Q: What does GGA-PBEsol give for YRu3Si2 in P6/mmm, #191 (-1.5% (11-20) biaxial strain)?
A: The volume is 15.5 Å³/atom.

Q: What does GGA-PBE give for BaCaTi2O6 in P4/mmm (P4/mmm order with 33% unlike pairs) (remark: doubtful: it includes the strain energy of another functional's geometry)?
A: The energy relative to the Fm-3m order is -17.69 meV/atom.

Q: What does DFT-LDA give for SiGe in Pmm2, #25 (remark: doubtful: the gap is so narrow that the bands may be inverted)?
A: The hole mass (harmonic mean over directions) is 0.146 m_e.

Task: estimate the r²SCAN result for Sc2InAl3Mg3O12 in Cm, #8.
Answer: volume 10.9 Å³/atom

Task: estimate the GGA-PBE result for Sn4ZrSe10 in P-3m1, #164 (remark: doubtful: it includes the strain energy of another functional's geometry).
Answer: formation energy -0.50 eV/atom

Q: What does PBE+D3(BJ) give for SiS2 in P42/nmc?
A: The density is 2.489 g/cm³, the mean distance to the nearest neighbour is 2.154 Å, the lattice constant a is 3.352 Å, the lattice constant c is 10.95 Å and the mean distance from the Si site to its 4 nearest neighbours is 2.154 Å.
In experiments on SiS2 (orthorhombic, Ibam), the density is 2.04 g/cm³.

Q: What does r²SCAN give for TaWCo6 in P4/mmm (remark: doubtful: it includes the strain energy of another functional's geometry)?
A: The formation energy is 0.03 eV/atom.

Q: What does GGA-PBEsol give for W3Nb3Al2C4 in P3m1, #156?
A: The density of states within about 0.4 eV of the Fermi level is 0.473 states/eV per atom.

Q: What does MACE-MPA-0 (machine-learned potential) give for TiAl (titanium aluminide) in P-6m2, #187?
A: The volume is 16.5 Å³/atom.

Q: What does PET-OMAD-S (machine-learned potential) give for Co2ZrSi2 in I4/mmm, #139 (uniaxial [001] strain of -1.5%)?
A: The volume is 13.1 Å³/atom.

Q: What does GGA-PBEsol give for cubic aluminum arsenide (+1% (001) biaxial strain)?
A: The hole mass (harmonic mean over directions) is 0.209 m_e, the energy relative to the unstrained cell is 1.499 meV/atom and the mean in-plane stress, positive in tension is 1.013 GPa.

Task: estimate the SevenNet-l3i5 (machine-learned potential) result for MnSb (manganese antimonide) in P6_3/mmc, #194 (starting from the wurtzite structure).
Answer: formation energy 0.24 eV/atom
In the lab, MnSb (P63/mmc) shows a formation enthalpy of -0.26 eV/atom (298 K, thermochemical tables).

Q: What does r2SCAN+D3(BJ) give for Se (selenium) in Pmma, #51 (+1.5% (001) biaxial strain)?
A: The longest distance from Se to its first shell of neighbours is 2.741 Å and the strain normal to the (001) plane is -1.484 %.

Q: What does GGA-PBEsol give for RuCoPtNi in Pmmm, #47 (remark: doubtful)?
A: The magnetic moment is 0.71 μB/atom.

Task: estimate the PET-OMat-S (machine-learned potential) result for half-Heusler ZrCoSb in F-43m, #216 (remark: without LO-TO splitting).
Answer: highest zone-center phonon 228 cm-1

Q: What does r²SCAN give for Li4TiCO6 in C2, #5 (-2% (001) biaxial strain)?
A: The calculated smallest direct gap is 4.873 eV.

Task: estimate the GGA-PBEsol result for tetragonal tungsten disilicide (uniaxial [100] strain of -2%).
Answer: density of states within about 0.2 eV of the Fermi level 0.097 states/eV per atom, energy relative to the unstrained cell 6.919 meV/atom and uniaxial stress, positive in tension -8.325 GPa

Task: estimate the GGA-PBE result for MnCuCd2 in P4/mmm, #123 (+2.4% (001) biaxial strain).
Answer: strain normal to the (001) plane -4.262 %

Q: What does GGA-PBE give for ZnGa2 in P4/mmm, #123 (remark: without LO-TO splitting)?
A: The highest zone-center phonon is 189 cm-1.

Q: What does PBE+D3(BJ) give for ZnCl2 (zinc chloride) in R-3m, #166 (under an applied pressure of 1.5 GPa)?
A: The lowest optical phonon at the zone centre (negative if imaginary) is 129.1 cm⁻¹ and the mean electronic relative permittivity is 3.719.

Q: What does PBE+U give for K4MnSi2O7 in P-1?
A: The largest spin moment on one atom is 4.560 μB.

Q: What does HSE give for Cu6TaNbTe8 in P-42m, #111?
A: The calculated smallest direct gap is 1.932 eV.

Task: estimate the PET-OMat-S (machine-learned potential) result for Hf2Ti3N5 in C2/m, #12 (uniaxial [001] strain of +2.25%).
Answer: volume 10.7 Å³/atom

Q: What does PBE+D3(BJ) give for InTe (indium monotelluride) in P6_3/mmc, #194?
A: The elastic Debye temperature is 202.1 K.
Experimentally, InTe (I4/mcm) has a Debye temperature of 169 K (single crystal, calorimetric, T^3 term of the specific heat).

Task: estimate the r²SCAN result for Al6PAs5 in Pm, #6 (-3% (001) biaxial strain).
Answer: hole mass (harmonic mean over directions) 0.294 m_e, energy relative to the unstrained cell 23.82 meV/atom and mean in-plane stress, positive in tension -5.891 GPa

Task: estimate the PBE+D3 result for CsLi2CuO2 in I4/mmm.
Answer: calculated smallest direct gap 2.503 eV

Q: What does PBE+D3(BJ) give for TaWSn2S8 in Pmm2, #25?
A: The formation energy is -0.51 eV/atom.

Q: What does PET-OMat-S (machine-learned potential) give for InAl2 in I4/mmm, #139 (under an applied pressure of 4 GPa)?
A: The volume is 19.0 Å³/atom.

Q: What does r²SCAN give for NbSb2 (niobium diantimonide) in C2/m, #12 (-1.6% (010) biaxial strain)?
A: The lattice constant a is 10.12 Å, the lattice constant b is 3.721 Å, the lattice constant c is 8.263 Å, the density is 8.298 g/cm³, the mean distance to the nearest neighbour is 2.843 Å and the shortest distance from Sb to its first shell of neighbours is 2.776 Å.
When NbSb2 (C2/m) is measured, a = 10.233, b = 3.63, c = 8.329 Å (powder X-ray diffraction, on the paper's own axes). When unstrained NbSb2 (monoclinic, C2/m) is measured, the density is 8.22 g/cm³.

Q: What does mBJ give for Ga2AlN3 in P3m1, #156?
A: The calculated band gap is 3.23 eV.
Experiment gives Ga2AlN3 (alloy, P63mc) a band gap of 4.09 eV (film, photoluminescence peak).

Q: What does PBE+D3 give for Ga2B3N4P in R3m, #160 (remark: doubtful: it includes the strain energy of another functional's geometry)?
A: The formation energy is -0.53 eV/atom.

Task: estimate the PET-OMat-S (machine-learned potential) result for MnAuNiIn in F-43m.
Answer: lowest optical phonon at the zone centre (negative if imaginary) 86.42 cm⁻¹